Simulation summary

Calculations on a sheet of GeSb2Te4 with PBEsol (remark: without LO-TO splitting) yield a maximum zone-center phonon frequency (no LO-TO splitting) of 186 cm-1.

Calculations on trigonal PbSnZnCl6 (P312) with PBEsol yield a theoretical E_g of 1.46 eV.

Calculations on beta-TaNO (P21/c) (-3.6% uniaxial strain along [001], other dimensions held) with r2SCAN (remark: doubtful) yield a hole effective mass m_h* harmonically averaged over directions of 1.302 mₑ.

Calculations on rhombohedral ScLiF4 (R-3m) (+3% shear strain between [0001] and [1-100]) with PBE yield an avg. NN distance r_NN of 2.113 Å, a minimum distance from F to its nearest neighbors of 1.991 Å and a longest F–X distance (X = first-shell neighbor) of 2.614 Å.

Calculations on YCo4Sb2 (P42/mnm) with PBE yield a net magnetic moment μ of 0.57 Bohr magnetons per atom.

With r2SCAN, we obtain for NbSiC2 (P63mc) (at 12 GPa) a mean atomic volume of 11.7 Å3/atom.

With PBE+D3, we obtain for trigonal InBNP (P3m1) (-2.4% biaxial strain in the (0001) plane) a mean atomic volume of 13.4 Å3/atom.

With LDA, we obtain for HfTi2VO8 (Pm) (+0.8% uniaxial strain along [100]) a maximum local spin moment of 0.936 Bohr magnetons.

Calculations on AlBN2 (P-6m2) with MACE-MPA-0 (machine-learned potential) (remark: doubtful: it includes the strain energy of another functional's geometry) yield a formation enthalpy of -0.42 eV atom⁻¹.

Calculations on Sr2HfMnO6 (I4/m) with PET-OMat-S (machine-learned potential) (remark: without LO-TO splitting) yield a maximum zone-center phonon frequency (no LO-TO splitting) of 772 cm-1.

Calculations on tetragonal TaCoBa2O6 (P4/mmm) with SevenNet-l3i5 (machine-learned potential) (remark: without LO-TO splitting) yield a maximum zone-center phonon frequency (no LO-TO splitting) of 646 cm-1.

Calculations on cubic Pb3Sr4 (I-43d) with PET-OMat-S (machine-learned potential) yield a Voigt–Reuss–Hill shear modulus of 5.83 GPa, an isotropic Young's modulus in the Voigt–Reuss–Hill (VRH) scheme of 16.23 GPa, an elastic constant C11 of 52.83 GPa, an elastic constant C12 of 11.14 GPa and an elastic constant C44 of 1.52 GPa.

With PBE, we obtain for tetragonal In2Pt (I4/mcm) an elastic constant C33 of 175.2 GPa, an elastic constant C44 of 23.74 GPa, a polycrystalline Poisson's ratio ν (Hill average) of 0.340, an isotropic aggregate V_P of 3.469 km/s, a shear sound speed (polycrystalline) of 1.709 km/s and an elastic-constant Debye temperature T_D of 206.6 K.

Calculations on orthorhombic CoPtLu2C2 (Pmmm) with PBEsol yield an electronic DOS in a window of about ±0.2 eV centered on the Fermi energy of 0.489 states/eV per atom.

Calculations on hexagonal CuNa2LiSe2 (P-6m2) with PET-OMAD-S (machine-learned potential) yield a formation enthalpy of -0.84 eV atom⁻¹.

With SevenNet-l3i5 (machine-learned potential), we obtain for rhombohedral Al2GaScO6 (R3) an elastic constant C44 of 94.11 GPa, a polycrystalline Poisson's ratio ν (Hill average) of 0.285, an isotropic aggregate V_P of 8.593 km/s, a shear sound speed (polycrystalline) of 4.711 km/s and an elastic-constant Debye temperature T_D of 732.3 K.

With PBEsol, we obtain for CdO (F-43m) a mean atomic volume of 16.3 Å3/atom. In the lab, CdO (Fm-3m) shows a volume of 12.95 Å³/atom (diffraction).

Calculations on cubic IrMoSi (F-43m) with LDA yield a mean atomic volume of 16.0 Å3/atom.

Calculations on Pd (Fm-3m) with EAM (force field) yield a Voigt–Reuss–Hill shear modulus of 49.33 GPa, an isotropic Young's modulus in the Voigt–Reuss–Hill (VRH) scheme of 136.5 GPa, an elastic constant C11 of 232.6 GPa, an elastic constant C12 of 175.6 GPa, an elastic constant C44 of 71.23 GPa and a polycrystalline Poisson's ratio ν (Hill average) of 0.383. Experiment gives it a shear modulus of 43 GPa (polycrystal, coarse-grained, fully dense), a Young's modulus of 123 GPa (polycrystal, conventional grain size), a C11 of 222.13 GPa (single crystal, 293 K, ultrasonic), a C12 of 177.1 GPa (single crystal, 293 K, ultrasonic), a C44 of 72 GPa (single crystal) and a Poisson's ratio of 0.393 (polycrystal, 291 K, cast).

With r2SCAN, we obtain for monoclinic AlIn6As7 (Cm) (-0.8% uniaxial strain along [100]) a strain energy per atom of 0.317 meV atom⁻¹ and a uniaxial normal stress (compression negative) of -0.458 GPa.

With r²SCAN+D3(BJ), we obtain for rhombohedral CdCl2 (R-3m) (+3% shear strain between [1-100] and [0001]) a min. optical phonon freq. at Γ (imag. as negative) of 133.8 cm-1.

With revTPSS, we obtain for trigonal ZrGeSi2O8 (P3m1) an effective mass of electrons of 0.72 mₑ.

With LDA, we obtain for tetragonal ordered In0.5Al0.5Sb (P-4m2) (+3% shear strain between [001] and [110]) a min. optical phonon freq. at Γ (imag. as negative) of 47.59 cm-1.

Calculations on orthorhombic MoW2O9 (Cmmm) (+1.5% shear strain between [001] and [010]) with PBEsol yield a theoretical E_g of 0.24 eV.